formula & space group & functional & calculated smallest direct gap [eV] & observed \\
\hline
hexagonal GeO2 (germanium(IV) oxide) & P6322 & PBEsol & 3.375 & GeO2 (rutile, P42/mnm): band gap = 4.68 eV (10 K, optical absorption) \\